Sr4ZnCuO6 (C2/m); HSE06 hybrid DFT; net magnetization 0.08 Bohr magnetons per atom
Y₂CuGa (Fm3̄m); DFT (PBEsol); formation energy -0.43 eV/atom
PtSnS (Pca2₁); DFT (PBEsol); average electron effective mass 0.21 mₑ
Mo3Rh2Co (P-6m2); SCAN; D(E) averaged from about 0.2 eV below to about 0.2 eV above EF 0.935 states/eV per atom; DOS spin polarization near EF -5.66 %; maximum local spin moment 1.274 Bohr magnetons
VRh₃ (Pm3̄m), -2.4% strain applied along the [001] axis; HSE06 hybrid DFT; calculated band-gap energy 0.00 eV
Au₂Ga (P6₃/mmc); AM05; formation energy -0.03 eV/atom
mercury monoxide (P6₃mc), fixed CdO cell; HSE06 hybrid DFT; calculated band-gap energy 0.00 eV; vs lab value: unstrained HgO (Pnma): band gap 1.9 eV (powder)
Ta₂Nb₂C₃ (R3m); HSE06 hybrid DFT; formation energy -0.70 eV/atom
ordered Ba₂Zn₀.₅Cd₀.₅ (Cmmm); optB86b-vdW; calculated band-gap energy 0.00 eV
zinc tin diarsenide (R3m); PET-MAD-S 1.6 (machine-learned potential) (remark: without LO-TO splitting); highest Γ-point phonon frequency 238 cm⁻¹
La₂RhCuC (P4/mmm), fixed La₂RhAuC cell; HSE06 hybrid DFT; calculated band-gap energy 0.00 eV
CsGeSbBr₆ (P312); r²SCAN0; calculated band-gap energy 4.35 eV
Cd₂Mg₃ZnSe₆ (P1); DFT (PBEsol) (remark: without LO-TO splitting); highest Γ-point phonon frequency 290 cm⁻¹
InGaY4Sb6 (Cm); MACE-MPA-0 (machine-learned potential); lowest zone-center optical phonon frequency (negative if imaginary) 35.84 cm⁻¹
LiCo₂Ge (Fm3̄m); DFT (PBEsol); mean atomic volume 10.6 Å³ per atom; vs lab value: volume 11.41 Å³/atom (diffraction)
Rb₂KInIBr₃ (Pm); r2SCAN meta-GGA; average electron effective mass 0.61 mₑ
BaMgCu (P-6m2); DFT-LDA; formation energy 0.06 eV/atom
SrMgAu2Sn2 (P-3m1); r2SCAN meta-GGA; D(E) averaged from about 0.2 eV below to about 0.2 eV above EF 0.331 states/eV per atom
Nb4TeS (Imma); r²SCAN+D3(BJ); formation energy -0.58 eV/atom
Fe₂Pt₃ (I4/mmm); EAM (force field); lowest zone-center optical phonon frequency (negative if imaginary) 68.64 cm⁻¹
TaRu₅Si₄ (P4/mmm), -0.75% equibiaxial strain in (110); DFT (PBEsol) (remark: doubtful); E_strain 1.965 meV/atom
In₆PSb₅ (C222), +6.75% [100]/[010] shear strain; DFT (PBEsol); calculated band-gap energy 0.00 eV
ordered Mo₀.₅W₀.₅ (Amm2); r2SCAN meta-GGA (remark: doubtful); D(E) averaged from about 0.2 eV below to about 0.2 eV above EF 0.448 states/eV per atom
Hf₂ZrIn (P4/mmm); HSE06 hybrid DFT; lowest zone-center optical phonon frequency (negative if imaginary) 81.95 cm⁻¹
SrIrCuZn (R3m), -1.5% strain applied along the [11̄00] axis; PET-MAD-S 1.6 (machine-learned potential); mean atomic volume 21.0 Å³ per atom
MoVS₂Se₂ (P3m1), at a pressure of 2 GPa; r²SCAN+D3(BJ) (remark: without LO-TO splitting); highest Γ-point phonon frequency 443 cm⁻¹
Ga₃AlP₂Sb₂ (P3m1); HSE06 hybrid DFT; lowest zone-center optical phonon frequency (negative if imaginary) 44.04 cm⁻¹
MgLu₂O₄ (Fd3̄m); r2SCAN meta-GGA (remark: doubtful); lattice thermal conductivity at 300 K, averaged over x, y and z 14.69 W/m·K; direction-averaged lattice contribution to the thermal conductivity at 300 K with every element isotopically pure 14.71 W/m·K
K3NaCu2As2 (Pm); HSE06 hybrid DFT; maximum zone-centre phonon frequency ω_max of the modelled cell 274.6 cm⁻¹; energy relative to the composition-weighted average of Na₂CuAs and K₂CuAs in their Cmcm forms 17.33 meV/atom
Ge₂Si (Fm3̄m); rev-vdW-DF2; lowest zone-center optical phonon frequency (negative if imaginary) 119.4 cm⁻¹
GdGa3O6 (R3), +2.4% uniaxial strain along [0001], other dimensions held; LDA+U; net magnetization 0.70 Bohr magnetons per atom
Au₃CuCl₄ (I4̄2m); DFT (PBEsol); density ρ 7.087 g/cc; mean nearest-neighbor separation 2.376 angstrom; lattice constant a 5.733 angstrom; c lattice constant 11.35 angstrom; ⟨dNN⟩ (Au site, 4-fold coordination) 2.549 angstrom